{"formula": "Cs2F4O2Pu", "sg": "C2/m, no. 12", "xc": "TASK", "magnetization M [μB per atom]": 0.22}
{"formula": "F6GaTi", "sg": "R-3, no. 148", "xc": "DFT (PBEsol)", "magnetization M [μB per atom]": 0.12}
{"formula": "IrNi7", "sg": "Fm-3m, no. 225", "xc": "DFT (PBEsol)", "magnetization M [μB per atom]": 0.53}
{"formula": "Cl12ReTe2", "sg": "P-1, no. 2", "case": "-2.4% uniaxial strain along [001]", "xc": "DFT (LDA)", "magnetization M [μB per atom]": 0.20}
{"formula": "BiMnO4", "sg": "I41/amd, no. 141", "case": "spins parallel", "xc": "DFT (LDA)", "magnetization M [μB per atom]": 0.33}
{"formula": "PuAl2", "sg": "P6/mmm", "xc": "DFT (r2SCAN)", "remark": "not the ground state; doubtful: it relaxed to a cell whose proportions differ from the given one's by over 8%", "magnetization M [μB per atom]": 1.89}
{"formula": "AuFeY2", "sg": "P4/mmm, no. 123", "case": "+0.75% biaxial strain in the (001) plane", "xc": "DFT (PBEsol)", "remark": "doubtful", "magnetization M [μB per atom]": 0.28}
{"formula": "ErZnSn", "sg": "P63/mmc", "xc": "PBEsol+U", "magnetization M [μB per atom]": 1.00}
{"formula": "C4H8CuN2O4", "sg": "P21/c", "xc": "HSE06+D3", "magnetization M [μB per atom]": 0.05}
{"formula": "Co2MnPt9", "sg": "P4/mmm, no. 123", "xc": "LDA+SOC", "magnetization M [μB per atom]": 0.76}
{"formula": "CoNiCu3", "sg": "Cm", "case": "+1.8% shear strain between [001] and [010]", "xc": "DFT (r2SCAN)", "magnetization M [μB per atom]": 0.48}
{"formula": "NiRuSi", "sg": "P4/nmm, no. 129", "xc": "DFT (r2SCAN)", "magnetization M [μB per atom]": 0.53}
{"formula": "NiPO4", "sg": "I41md", "xc": "DFT (PBEsol)", "magnetization M [μB per atom]": 0.17}
{"formula": "L10 FePt", "sg": "P4/mmm, no. 123", "xc": "DFT (r2SCAN)", "remark": "not the ground state", "magnetization M [μB per atom]": 0.00, "observed": "net moment = 1.7 μB/atom"}
{"formula": "Rb2MoOCl5", "sg": "I4mm", "case": "+2% biaxial strain in the (110) plane, other dimensions held", "xc": "DFT (LDA)", "magnetization M [μB per atom]": 0.11}
{"formula": "Ni7Ga", "sg": "I4/mmm", "xc": "hybrid DFT (HSE06)", "magnetization M [μB per atom]": 0.64}
{"formula": "CoFeTiV", "sg": "F-43m, no. 216", "case": "-1.6% biaxial strain in the (001) plane", "xc": "DFT (r2SCAN)", "magnetization M [μB per atom]": 0.45}
{"formula": "GaMnNi2", "sg": "I4/mmm, no. 139", "case": "at 15 GPa", "xc": "DFT (PBEsol)", "magnetization M [μB per atom]": 0.98, "observed": "GaMnNi2 (L21, Fm-3m) at ambient pressure: saturation moment per atom = 1.04 μB (spontaneous magnetisation at 4.2 or 5 K)"}
{"formula": "CoIr7", "sg": "Fm-3m, no. 225", "xc": "DFT (PBEsol)", "magnetization M [μB per atom]": 0.13}
{"formula": "Au2CoTa3Zn6", "sg": "Cmmm, no. 65", "xc": "DFT (PBEsol)", "remark": "not the ground state", "magnetization M [μB per atom]": 0.09}
{"formula": "MnFe4Pt4Ni", "sg": "P4mm", "xc": "DFT (r2SCAN)", "magnetization M [μB per atom]": 1.81}
{"formula": "vanadium dioxide (VO2)", "sg": "Pa-3, no. 205", "xc": "r2SCAN+SOC", "magnetization M [μB per atom]": 0.33}
{"formula": "Ba2CaO6Os", "sg": "I4/m, no. 87", "xc": "AM05", "remark": "not the ground state; doubtful: the smearing may have much effect on the result", "magnetization M [μB per atom]": 0.09}
{"formula": "Co2Ag2Ru3", "sg": "Cm", "xc": "HSEsol", "remark": "doubtful: it relaxed to a cell whose proportions differ from the given one's by over 8%", "magnetization M [μB per atom]": 1.23}